DFT results

compound; symmetry; observed; theory; remark; calculated bandgap energy [eV]
CuInHfSe3; Cmcm; -; hybrid DFT (HSE06); -; 1.14
La1 P2 Ru2; I4/mmm; band gap = 0 eV (a metal, no gap); DFT (r2SCAN); -; 0.00
Mg1 Rb2 S2; Ibam; -; r²SCAN+rVV10; -; 3.24
Sr2CaWO6; P21/c; band gap = 3.51 eV (double perovskite, powder, optical gap quoted from earlier work); hybrid DFT (HSE06); -; 4.70
Be3 Pd1 Rh3; I4mm; -; DFT (r2SCAN); -; 0.00
Cd1 Cu1 Mg1 Rh1 Sb2; Cc; -; hybrid DFT (HSE06); -; 0.00
N4 O4 Si5; Pmc2₁; -; hybrid DFT (HSE06); -; 6.52
IrB2; C2/m; -; DFT (r2SCAN); -; 0.00
F1 Fe1 N70 W4; P1; -; hybrid DFT (HSE06); -; 1.42
Be2 Cd1 S3; Cmc2₁; -; hybrid DFT (HSE06); -; 4.25
N9 P1 Ra1 Si5; Pmn2₁; -; hybrid DFT (HSE06); -; 4.71
Al1 Nb3 O24 P6; R3; -; DFT (r2SCAN); -; 3.39
Ba1 Ca1 Ga2 O7 Zn2; Pc; -; DFT (r2SCAN); -; 2.41
Ba12 Pd1 S28 Zn11 Zr2; Fmm2; -; HSEsol; -; 1.60
Mg3Pt7Au4; Cmmm; -; DFT (r2SCAN); -; 0.00
Ca2C3H3IBr3; P-3; -; DFT (r2SCAN); -; 2.10
Co1 Cu2 Ga7; P4/mnc; -; DFT (r2SCAN); -; 0.00
Al3 In3 S8 Si1; P1̄; -; r²SCAN+rVV10; -; 2.04
ordered In₀.₇₅Ga₀.₂₅N; Pmn2₁; -; hybrid DFT (HSE06); -; 1.16
Ag1 C2 In1 O6; R3̄; -; hybrid DFT (HSE06); -; 4.29
O6 Pb2 Te1 Zn1; Fm3̄m; -; hybrid DFT (HSE06); -; 3.01
Ca5Ge2Te2; Cmce; -; r²SCANh; -; 1.68
Al1 O6 Tm3; Cmc2₁; -; DD-RSH-CAM; 4f levels left out; 7.52
Ag1 Al2 P1 S1 Se1; C2; -; hybrid DFT (HSE06); -; 2.73